First-principles data

According to DFT-r2SCAN, InAl6PAs6 (Imm2, No. 44) has a direction-averaged hole mass m_h (harmonic mean) of 0.300 m_e.

According to DFT-PBE, Ba2ScTaO6 (P4/mmm, No. 123) has a frequency of the lowest Γ-point optical mode (negative values denote imaginary frequencies) of -107.2 1/cm.

At the DFT-r2SCAN level, cesium tellurium chloride (Fm-3m, No. 225) (P = 1 GPa) shows a calculated lowest direct bandgap of 2.996 eV.

Measurements on BiSbSe2Te (tetradymite solid solution, R-3m) find a band gap of 0.3 eV (77 K, scanning tunneling spectroscopy). According to B3LYP, BiSbSe2Te (R3m, No. 160) has a calculated lowest direct bandgap of 1.000 eV.

According to SevenNet-0 (machine-learned potential), a two-dimensional crystal of HfSSe (uniaxial strain ε_xx = +1.6%, x ∥ shortest lattice vector) (remark: without LO-TO splitting) has a highest phonon wavenumber at q = 0 (without LO–TO splitting) of 298 1/cm.

At the DFT-PBE level, a two-dimensional crystal of bismuth sulfide (uniaxial strain ε_xx = +6%, x ∥ shortest lattice vector) shows a ⟨d_NN⟩ of 2.781 angstrom, a thickness between the outermost atoms of 6.477 angstrom, a minimum first-shell coordination distance d_min of Bi of 2.726 angstrom, a maximum distance from Bi to its first-shell neighbors of 3.037 angstrom and an in-plane lateral strain of -1.635 %.

According to PBE+D3(BJ), Ta2Mo2Se5Te3 (P3m1, No. 156) (remark: doubtful) has a magnetic moment per atom of 0.06 Bohr magnetons per atom.

At the PET-OMat-S (machine-learned potential) level, AuCo4Al5 (Cm) shows a G_H of 58.12 GPa, a polycrystalline Young's modulus (Hill) of 153.4 GPa, a Voigt-Reuss-Hill Poisson ratio ν_VRH of 0.320, a longitudinal sound velocity v_l (polycrystalline) of 5.640 km s⁻¹, a transverse elastic wave velocity in the polycrystal of 2.904 km s⁻¹ and a θ_D from the mean sound velocity of 404.8 K.